First-principles data

Within GGA-PBE, chrysoberyl (Al2BeO4) (+3.38% shear, axes [001] and [100]) is found to have an average nearest-neighbor distance ⟨d_NN⟩ of 1.704 Å, a shortest bond length from O to its first coordination sphere of 1.576 Å and a first-shell O bond distance (max.) of 1.917 Å.
Within PBE+D3(BJ), InAlNSb in Pm (+1.6% biaxial strain in the (001) plane) is found to have a volume of 20.1 Å³ per atom.
NiPtScSi2 in I4mm, No. 107 was studied in GGA-PBEsol, where its ΔE_f equals -0.80 eV atom⁻¹.
Within DFT-LDA, γ-GeTe in Pnma (remark: doubtful) is found to have a volume of 25.0 Å³ per atom. Experimentally, GeTe (Fm-3m) has a volume of 27.16 Å³/atom (diffraction).
CrTiCSi in R3m, No. 160 was studied in MACE-MPA-0 (machine-learned potential), where its volume equals 11.8 Å³ per atom.
Cr5AgO8 in Pmna, No. 53 was studied in PBE+U, where its computed E_g sampled on the k-grid (possibly larger than the full-zone gap, set to 0 when less than 0.1 eV) equals 0.30 eV.
Within GGA-PBEsol, NbTi2HfSi8 in Amm2, No. 38 is found to have a volume of 14.6 Å³ per atom.
L12 Ga3Sc in Pm-3m, No. 221 was studied in GGA-PBEsol, where its density of states within about 0.2 eV of the Fermi energy equals 0.412 states/eV per atom and its mean Fermi velocity ⟨v_F⟩ equals 6.875 10⁵ m/s.
Within GGA-PBE, SnGeSe2 in R-3m (+3% biaxial strain in the (11-20) plane, other dimensions held) is found to have an average nearest-neighbor distance ⟨d_NN⟩ of 2.937 Å, a shortest bond length from Ge to its first coordination sphere of 2.901 Å and a first-shell Ge bond distance (max.) of 2.948 Å.
CoZrSb in F-43m, No. 216 (in the ZrCoBi lattice) was studied in GGA-PBE, where its harmonic mean of the directional hole effective masses equals 1.309 m_0 and its largest local magnetic moment (spin contribution) equals 0.000 μB.
Fe3PtSiS2 in R-3m, No. 166 was studied in PET-OMat-S (machine-learned potential) (remark: doubtful: it relaxed to a cell whose proportions differ from the given one's by over 8%), where its polycrystalline shear modulus in the Voigt-Reuss-Hill approximation equals 53.92 GPa, its aggregate Young's modulus Y (VRH) equals 140.8 GPa, its elastic tensor component C11 equals 171.6 GPa, its elastic tensor component C12 equals 82.09 GPa, its elastic tensor component C13 equals 93.47 GPa and its elastic tensor component C33 equals 212.5 GPa.
Within PET-OMAD-S+D3(BJ) (machine-learned potential), K3SbS4 in R3c, No. 161 is found to have a polycrystalline shear modulus in the Voigt-Reuss-Hill approximation of 9.99 GPa, an aggregate Young's modulus Y (VRH) of 26.04 GPa, a highest Gamma-point phonon wavenumber of the calculated cell of 373.9 cm^-1, an isotropic Poisson ratio (VRH) of 0.303, a longitudinal sound speed in the polycrystalline material of 3.480 km/s and a transverse wave speed c_T in a polycrystalline solid of 1.850 km/s.
V2TiHfO8 in Cmm2, No. 35 (biaxially strained by -1% in the (010) plane) was studied in r2SCAN meta-GGA, where its a equals 6.423 Å, its b equals 6.550 Å, its lattice parameter c equals 5.936 Å, its calculated density equals 6.067 g/cm3, its average nearest-neighbor distance ⟨d_NN⟩ equals 1.912 Å and its shortest bond length from V to its first coordination sphere equals 1.868 Å.
Ti2Nb2CN3 in Cmmm, No. 65 was studied in GGA-PBEsol, where its first-shell N bond distance (max.) equals 2.226 Å.
GeSiN2O in Cm, No. 8 was studied in GGA-PBE, where its a equals 10.27 Å, its b equals 3.006 Å, its lattice parameter c equals 4.822 Å, its calculated density equals 3.637 g/cm3, its average nearest-neighbor distance ⟨d_NN⟩ equals 1.712 Å and its β angle of the conventional unit cell equals 117.4 °.
FeMoCa2Si2 in P-4m2, No. 115 was studied in GGA-PBEsol, where its volume equals 19.5 Å³ per atom.
Within GGA-PBE, Sn2Si2Ge3C in Cm, No. 8 is found to have a volume of 22.1 Å³ per atom.
Within MACE-MPA-0 (machine-learned potential), Cd3Mn2Te5 in R-3m (+2.25% uniaxial strain along [11-20], other dimensions held) (remark: not the ground state) is found to have a strain energy E_s of 2.756 meV per atom and a uniaxial stress (+ tensile, − compressive) of 1.400 GPa.
Within GGA-PBEsol, InGaP2 in P3m1 is found to have an elastic tensor component C33 of 159.6 GPa and an elastic tensor component C44 of 32.55 GPa.
AlScIn2N4 in Cm, No. 8 (uniaxial [100] strain of +2%) was studied in WC, where its computed lowest direct bandgap equals 1.354 eV.
WZ AlAs (biaxially strained by -1.5% in the (0001) plane) was studied in GW (G₀W₀@LDA), where its computed bandgap equals 2.05 eV. Measurements on unstrained AlAs (zinc blende, F-43m) find a band gap of 2.1 eV (photoresponse of surface barrier contact).
W2CuMgO8 in P2, No. 3 was studied in PET-OMat-S (machine-learned potential), where its volume equals 11.4 Å³ per atom.
Within PET-OMat-S (machine-learned potential), SnGe3Te4 in R-3m (+1.6% biaxial strain in the (10-10) plane) is found to have a strain energy E_s of 3.434 meV per atom and an average in-plane stress (tensile positive) of 1.157 GPa.
WSnS5 in C2, No. 5 was studied in GGA-PBEsol (remark: doubtful: the gap is so narrow that the bands may be inverted), where its conduction-band effective mass equals 0.21 m_0.